Relaxed structures from a DFT study of Pt on Zn's site in ZnO (P63mc); neutral, Pt relaxed off the site

They can include metastable forms, forms that only their symmetry keeps from distorting, and reference structures, such as a clean host or a free molecule. Many lattices were held, and may come from another functional.

A supercell with the defect (36 O, 1 Pt and 35 Zn atoms, net moment 2 μB), relaxed in r2SCAN:
72
Lattice="9.7223 0 0 4.8612 8.4198 0 0 0 10.4402" pbc="T T T"
Zn 3.183 1.875 0.007
Zn 11.319 4.622 0.007
Zn 8.09 4.652 -0.001
Pt 9.305 1.628 0.205
O 3.313 1.894 1.978
O 6.527 1.878 1.961
O 4.884 4.689 1.973
O 8.125 4.695 1.98
O 11.4 4.726 1.978
O 6.51 7.492 1.98
O 9.736 7.491 1.971
O 12.994 7.517 1.961
O 9.921 1.984 2.184
Zn 4.91 0.937 2.596
Zn 8.188 0.983 2.591
Zn 3.264 3.754 2.62
Zn 6.505 3.756 2.591
Zn 4.887 6.559 2.591
Zn 8.121 6.558 2.62
Zn 11.369 6.588 2.597
Zn 1.754 0.914 2.651
Zn 9.772 3.866 2.651
O 1.663 0.921 4.623
O 4.863 0.931 4.573
O 8.12 0.944 4.568
O 3.248 3.744 4.602
O 6.495 3.76 4.569
O 9.733 3.783 4.623
O 4.886 6.548 4.569
O 8.108 6.55 4.6
O 11.341 6.55 4.573
Zn 3.265 1.877 5.249
Zn 6.479 1.885 5.155
Zn 9.763 1.893 5.159
Zn 4.872 4.682 5.213
Zn 8.103 4.685 5.245
Zn 11.362 4.693 5.249
Zn 6.491 7.478 5.246
Zn 9.729 7.486 5.224
Zn 12.976 7.472 5.154
O 6.422 1.886 7.126
O 9.707 1.86 7.144
O 12.948 7.42 7.125
O 3.212 1.861 7.224
O 4.853 4.67 7.192
O 8.101 4.665 7.224
O 11.321 4.654 7.224
O 6.472 7.486 7.225
O 9.714 7.478 7.203
Zn 8.061 0.908 7.588
Zn 4.845 0.931 7.83
Zn 3.236 3.737 7.832
Zn 6.471 3.73 7.818
Zn 4.848 6.541 7.817
Zn 8.094 6.542 7.84
Zn 11.332 6.533 7.83
Zn 1.573 0.946 7.859
Zn 9.71 3.692 7.859
O 7.828 0.773 9.512
O 1.571 0.938 9.839
O 4.796 0.923 9.81
O 3.235 3.736 9.81
O 6.464 3.729 9.799
O 9.702 3.695 9.839
O 4.844 6.534 9.799
O 8.073 6.53 9.82
O 11.3 6.495 9.81
Zn 6.417 1.862 10.413
Zn 4.85 4.667 10.435
Zn 12.925 7.426 10.414
Zn 6.455 7.482 10.439
Zn 9.699 7.469 10.428

A supercell with the defect (96 O, 1 Pt and 95 Zn atoms, net moment 2 μB), relaxed in r2SCAN:
192
Lattice="12.9631 0 0 6.4815 11.2264 0 0 0 15.6603" pbc="T T T"
Zn 3.196 1.876 0.017
Zn 14.565 4.637 0.018
Zn 4.852 4.672 -0.001
Zn 11.33 4.651 0.011
Zn 8.072 10.294 0.011
Pt 12.55 1.633 0.218
O 3.305 1.886 1.991
O 6.514 1.877 1.975
O 9.754 1.872 1.959
O 4.878 4.688 1.98
O 8.116 4.68 1.976
O 11.354 4.692 1.994
O 14.629 4.726 1.991
O 6.49 7.495 1.976
O 9.725 7.486 1.974
O 12.97 7.492 1.98
O 16.225 7.509 1.976
O 8.12 10.294 1.993
O 11.352 10.293 1.979
O 14.594 10.297 1.97
O 17.841 10.318 1.96
O 13.149 1.979 2.199
Zn 4.907 0.933 2.614
Zn 8.13 0.939 2.599
Zn 11.411 0.975 2.604
Zn 6.493 3.747 2.605
Zn 9.735 3.744 2.604
Zn 3.259 3.752 2.619
Zn 4.87 6.556 2.605
Zn 8.106 6.551 2.604
Zn 11.345 6.566 2.611
Zn 14.605 6.59 2.615
Zn 9.739 9.349 2.611
Zn 6.49 9.365 2.604
Zn 12.973 9.361 2.604
Zn 16.221 9.378 2.599
Zn 1.742 0.912 2.666
Zn 13.004 3.86 2.666
O 1.663 0.93 4.642
O 4.884 0.936 4.594
O 8.122 0.943 4.58
O 11.369 0.951 4.579
O 6.491 3.747 4.586
O 9.733 3.748 4.585
O 3.256 3.751 4.6
O 12.979 3.783 4.642
O 4.87 6.554 4.586
O 8.111 6.554 4.585
O 11.349 6.562 4.591
O 14.595 6.568 4.595
O 6.492 9.361 4.585
O 9.737 9.354 4.591
O 12.971 9.36 4.585
O 16.221 9.369 4.58
Zn 3.278 1.886 5.241
Zn 6.501 1.878 5.215
Zn 9.743 1.877 5.211
Zn 12.998 1.892 5.201
Zn 4.877 4.687 5.225
Zn 8.11 4.683 5.212
Zn 11.341 4.697 5.229
Zn 14.615 4.704 5.241
Zn 6.49 7.488 5.212
Zn 9.728 7.488 5.226
Zn 12.97 7.492 5.225
Zn 16.219 7.499 5.215
Zn 8.117 10.28 5.229
Zn 11.352 10.293 5.224
Zn 14.592 10.296 5.203
Zn 17.84 10.306 5.211
O 3.252 1.878 7.216
O 6.478 1.873 7.194
O 9.722 1.872 7.193
O 12.968 1.874 7.192
O 4.862 4.678 7.205
O 8.097 4.68 7.192
O 11.339 4.686 7.205
O 14.595 4.684 7.217
O 6.481 7.478 7.192
O 9.723 7.484 7.206
O 12.963 7.484 7.206
O 16.204 7.48 7.194
O 8.108 10.283 7.205
O 11.342 10.29 7.205
O 14.577 10.287 7.183
O 17.825 10.289 7.193
Zn 1.627 0.933 7.813
Zn 4.866 0.933 7.84
Zn 8.096 0.93 7.806
Zn 11.349 0.939 7.809
Zn 3.245 3.744 7.85
Zn 6.482 3.741 7.83
Zn 9.719 3.749 7.815
Zn 12.965 3.749 7.813
Zn 4.861 6.549 7.83
Zn 8.101 6.548 7.83
Zn 11.342 6.552 7.843
Zn 14.584 6.553 7.841
Zn 6.486 9.348 7.815
Zn 9.725 9.353 7.843
Zn 12.962 9.355 7.832
Zn 16.197 9.353 7.806
O 1.619 0.926 9.794
O 4.846 0.931 9.819
O 8.072 0.921 9.784
O 11.328 0.926 9.795
O 3.23 3.736 9.829
O 6.474 3.738 9.81
O 12.954 3.745 9.794
O 9.715 3.756 9.793
O 4.854 6.544 9.81
O 8.098 6.546 9.809
O 11.335 6.544 9.822
O 14.572 6.538 9.82
O 6.49 9.342 9.793
O 12.95 9.348 9.812
O 16.176 9.336 9.784
O 9.715 9.351 9.822
Zn 6.468 1.867 10.44
Zn 9.688 1.877 10.368
Zn 12.965 1.872 10.389
Zn 4.854 4.673 10.444
Zn 8.094 4.676 10.438
Zn 11.341 4.67 10.446
Zn 6.477 7.477 10.438
Zn 9.716 7.48 10.448
Zn 12.956 7.479 10.448
Zn 16.193 7.474 10.441
Zn 8.094 10.292 10.446
Zn 11.335 10.287 10.448
Zn 14.573 10.284 10.434
Zn 17.812 10.257 10.368
Zn 3.225 1.862 10.455
Zn 14.568 4.668 10.455
O 9.652 1.886 12.341
O 17.802 10.222 12.341
O 3.198 1.855 12.437
O 6.447 1.863 12.42
O 12.939 1.857 12.368
O 14.549 4.648 12.437
O 4.841 4.666 12.424
O 8.084 4.674 12.417
O 11.34 4.655 12.429
O 6.47 7.47 12.417
O 9.714 7.479 12.43
O 12.948 7.472 12.429
O 16.18 7.458 12.42
O 8.081 10.299 12.429
O 11.325 10.284 12.429
O 14.567 10.281 12.414
Zn 11.288 0.903 12.8
Zn 8.075 0.928 13.037
Zn 6.466 3.734 13.046
Zn 9.705 3.73 13.032
Zn 4.847 6.539 13.046
Zn 8.091 6.542 13.049
Zn 6.462 9.346 13.032
Zn 16.184 9.335 13.038
Zn 1.562 0.943 13.087
Zn 4.827 0.93 13.055
Zn 3.221 3.73 13.056
Zn 12.941 3.687 13.088
Zn 11.331 6.528 13.054
Zn 14.562 6.521 13.055
Zn 12.946 9.345 13.05
Zn 9.699 9.354 13.054
O 11.084 0.785 14.727
O 4.819 0.934 15.036
O 8.05 0.926 15.02
O 3.234 3.739 15.036
O 6.471 3.738 15.028
O 9.705 3.736 15.016
O 4.852 6.542 15.028
O 8.094 6.544 15.03
O 11.33 6.526 15.037
O 14.561 6.513 15.036
O 6.467 9.343 15.016
O 12.941 9.343 15.032
O 16.169 9.316 15.02
O 9.696 9.356 15.037
O 1.578 0.943 15.066
O 12.948 3.702 15.067
Zn 9.668 1.867 15.629
Zn 17.793 10.245 15.63
Zn 14.565 10.281 15.646
Zn 6.44 1.868 15.655
Zn 8.09 4.675 15.654
Zn 6.473 7.475 15.654
Zn 9.716 7.48 15.653
Zn 12.951 7.469 15.657
Zn 16.181 7.45 15.655
Zn 11.323 10.288 15.657

A supercell with the defect (36 O, 1 Pt and 35 Zn atoms, net moment 2 μB), relaxed in HSE06 with r2SCAN's correction to the forces for the k-mesh:
72
Lattice="9.7644 0 0 4.8822 8.4562 0 0 0 10.4873" pbc="T T T"
Zn 3.195 1.876 -0.001
Zn 11.358 4.648 -0.001
Pt 9.432 1.687 0.234
O 3.303 1.89 1.984
O 6.55 1.878 1.959
O 4.888 4.701 1.982
O 8.146 4.707 1.988
O 11.425 4.733 1.984
O 6.523 7.519 1.988
O 9.768 7.518 1.981
O 13.039 7.551 1.959
O 9.922 1.969 2.248
Zn 4.917 0.939 2.601
Zn 8.184 0.966 2.637
Zn 3.26 3.761 2.625
Zn 6.517 3.762 2.6
Zn 4.89 6.581 2.6
Zn 8.142 6.58 2.625
Zn 11.409 6.606 2.601
Zn 1.744 0.909 2.676
Zn 9.796 3.872 2.676
O 4.879 0.935 4.588
O 8.14 0.941 4.614
O 3.252 3.758 4.616
O 6.511 3.77 4.588
O 4.893 6.574 4.588
O 8.135 6.576 4.614
O 11.386 6.577 4.588
O 1.663 0.921 4.653
O 9.765 3.798 4.653
Zn 6.495 1.892 5.197
Zn 9.795 1.897 5.187
Zn 4.883 4.699 5.232
Zn 9.764 7.518 5.237
Zn 13.023 7.498 5.196
Zn 3.273 1.884 5.268
Zn 8.127 4.705 5.265
Zn 11.404 4.712 5.268
Zn 6.511 7.505 5.266
O 6.445 1.886 7.174
O 9.741 1.865 7.178
O 4.861 4.685 7.222
O 9.744 7.504 7.227
O 12.994 7.456 7.173
O 3.22 1.866 7.251
O 8.118 4.683 7.251
O 11.363 4.674 7.252
O 6.489 7.507 7.251
Zn 8.093 0.912 7.661
Zn 1.573 0.94 7.877
Zn 4.853 0.926 7.861
Zn 3.236 3.747 7.866
Zn 6.485 3.743 7.853
Zn 9.738 3.709 7.877
Zn 4.858 6.562 7.854
Zn 8.118 6.565 7.871
Zn 11.366 6.558 7.862
O 7.921 0.816 9.597
O 6.483 3.745 9.845
O 4.857 6.561 9.845
O 1.576 0.928 9.867
O 4.818 0.922 9.85
O 3.236 3.748 9.855
O 9.728 3.719 9.867
O 11.345 6.53 9.851
O 8.106 6.559 9.861
Zn 6.448 1.865 10.445
Zn 12.976 7.472 10.445
Zn 4.86 4.685 10.48
Zn 8.114 4.677 10.484
Zn 6.48 7.508 10.484
Zn 9.736 7.5 10.476

A supercell with the defect (36 O, 1 Pt and 35 Zn atoms, net moment 2 μB), relaxed in PBEsol with r2SCAN's correction to the forces for the k-mesh:
72
Lattice="9.708 0 0 4.854 8.4074 0 0 0 10.449" pbc="T T T"
Zn 3.172 1.871 0.014
Zn 8.075 4.642 0.006
Zn 11.298 4.614 0.014
Zn 6.438 7.476 0.005
Pt 9.237 1.6 0.183
O 3.298 1.887 1.982
O 6.496 1.874 1.973
O 4.865 4.676 1.974
O 8.1 4.687 1.983
O 11.375 4.716 1.982
O 6.491 7.475 1.983
O 9.711 7.475 1.973
O 12.963 7.491 1.974
O 9.905 1.985 2.116
Zn 1.731 0.912 2.642
Zn 4.885 0.926 2.608
Zn 8.175 0.982 2.564
Zn 3.248 3.743 2.629
Zn 6.483 3.748 2.6
Zn 9.745 3.848 2.643
Zn 4.871 6.541 2.6
Zn 8.098 6.544 2.63
Zn 11.336 6.57 2.609
O 8.106 0.945 4.548
O 1.649 0.922 4.612
O 4.846 0.927 4.583
O 3.236 3.737 4.609
O 6.481 3.758 4.576
O 9.713 3.772 4.614
O 4.877 6.537 4.576
O 8.092 6.541 4.609
O 11.314 6.537 4.583
Zn 6.467 1.881 5.15
Zn 12.952 7.464 5.148
Zn 9.741 1.889 5.166
Zn 4.859 4.675 5.223
Zn 9.71 7.476 5.241
Zn 3.249 1.873 5.258
Zn 8.092 4.678 5.255
Zn 11.336 4.682 5.259
Zn 6.478 7.473 5.255
O 6.4 1.879 7.122
O 9.682 1.853 7.148
O 12.919 7.401 7.121
O 3.191 1.849 7.233
O 11.288 4.639 7.234
O 4.833 4.657 7.198
O 8.083 4.652 7.233
O 6.454 7.475 7.233
O 9.692 7.463 7.219
Zn 8.035 0.899 7.571
Zn 4.827 0.928 7.844
Zn 3.218 3.725 7.842
Zn 6.45 3.719 7.823
Zn 4.829 6.526 7.823
Zn 11.308 6.517 7.843
Zn 1.555 0.94 7.883
Zn 9.683 3.676 7.884
Zn 8.071 6.527 7.854
O 7.803 0.764 9.495
O 4.792 0.93 9.823
O 3.223 3.729 9.818
O 6.449 3.727 9.802
O 4.835 6.521 9.802
O 8.059 6.522 9.833
O 11.291 6.488 9.822
O 1.54 0.95 9.864
O 9.683 3.664 9.865
Zn 6.416 1.869 10.439
Zn 4.837 4.659 10.447
Zn 12.918 7.419 10.44
Zn 9.687 7.461 10.441
